DFT results

Compound; Space group; Case; Theory; Remark; Volume per atom [Å3/atom]; experimental value
Ac1 Bi1 Rb2 S4; P2/m, #10; -; DFT (PBEsol); -; 29.9; -
Ag2 Bi1 Br2 I4 Tl1; P1, #1; -; r2SCAN meta-GGA; -; 38.7; -
MgZnZrTiN4; P2/m; -; DFT-LDA; -; 10.3; -
Co2 N1; Pnnm, #58; (001) in-plane biaxial strain of +2.4%; r2SCAN meta-GGA; -; 9.1; unstrained Co2 N1 (Pnnm): volume 9.52 Å³/atom (diffraction)
Li1 Pd1 Si1 Y1; F-43m, #216; -; DFT-LDA; -; 15.8; -
Ba1 F6 Nb2; P-31m, #162; -; optPBE-vdW; -; 15.5; -
Ag4 C2 O3 S3; Pm, #6; -; r2SCAN meta-GGA; -; 18.0; -
Pb1 Si1 Ti10; C2/m, #12; -; SevenNet-0 (machine-learned potential); doubtful: it relaxed to a cell whose proportions differ from the given one's by over 8%; 17.2; -
S6 Te2 Zr1; C2/m, #12; (001) in-plane biaxial strain of -1%; rVV10; -; 24.6; -
Al1 As1 Ga1 In1 P2; Cm, #8; -; r2SCAN meta-GGA; -; 22.9; -
As1 Te1 Y2; R-3m, #166; -; r2SCAN meta-GGA; -; 27.0; -
Ni4BP; P4/mmm; -; DFT-LDA; -; 10.2; -
Ag2 Cu1 Si1 Te4; I-42m, #121; +1% uniaxial deformation along [001]; DFT (PBEsol); -; 27.8; -
Ag1 Au4 Hg1 Sc2 Si4; Imm2, #44; -; PET-MAD-S 1.6 (machine-learned potential); -; 17.9; -
La1 Pt1 Sn1; P-6m2, #187; (11-20) in-plane biaxial strain of -2.4%; PET-MAD-S 1.6 (machine-learned potential); -; 24.9; unstrained La1 Pt1 Sn1 (Pnma): volume 23.63 Å³/atom (diffraction)
PtPd3; Cmmm; -; r2SCAN+D3(BJ)-ATM+SOC; -; 14.9; -
C6 Cr1 Si4 Ti1; Pmm2, #25; -; r2SCAN meta-GGA; -; 10.9; -
Ba1 Te2 Y1; P4/mmm, #123; -; DFT (PBEsol); -; 34.1; -
Cd2 Hg1 Se3; Cc, #9; -; Stillinger-Weber (force field); -; 27.8; -
Mg2HfO4; Fd-3m; at 8 GPa; DFT (PBEsol); -; 10.8; -
HfRh2Ni; P4/mmm; -; HSE06 hybrid DFT; -; 14.2; -
P1 S2; C2, #5; -; rVV10; -; 23.3; -
Ba1 Ca5 O2 Si2; Imm2, #44; -; r2SCAN meta-GGA; -; 22.7; -
MnP-type WP; Pnma; +1% uniaxial strain along [100]; r2SCAN+SOC; -; 14.6; unstrained WP (Pnma): volume 14.39 Å³/atom (diffraction)
Au2 Si2 Sr1; I4/mmm, #139; -; DFT (PBEsol); -; 19.4; volume 19.36 Å³/atom (diffraction)
As2 Ba1 Ca1; P-6m2, #187; +2% uniaxial deformation along [1-100]; optB88-vdW; -; 31.9; -
Cr1 Se2 Ti1; P-31m, #162; -; DFT-LDA; doubtful; 15.5; -
Mo5 Ta3; Cmmm, #65; -; DFT (PBEsol); -; 16.1; -
ZrCuSiAs-type LaZnAsO; P4/nmm; -; r2SCAN meta-GGA; -; 19.0; -
TiVW2N2; Imm2; -; HSE06 hybrid DFT; -; 11.3; -
Al; Cmcm; -; PET-OMAD-S (machine-learned potential); -; 17.3; Al (Fm-3m): volume 16.60 Å³/atom (diffraction)
Al3P2Sb; P3m1; -; r2SCAN meta-GGA; -; 23.2; -